Rh2Si2Y (I4/mmm, #139), under 6 GPa pressure; r2SCAN meta-GGA; a 4.000 Å; unit cell dimension c 9.827 Å; ρ_calc 7.411 g cm⁻³; nearest-neighbor distance averaged over all atoms 2.507 Å; minimum distance from Si to its nearest neighbors 2.366 Å; longest Si–neighbour distance in the first coordination sphere 2.385 Å [measured: Rh2Si2Y (I4/mmm) at ambient pressure: a = 4.018, c = 9.897 Å (powder, X-ray diffraction)]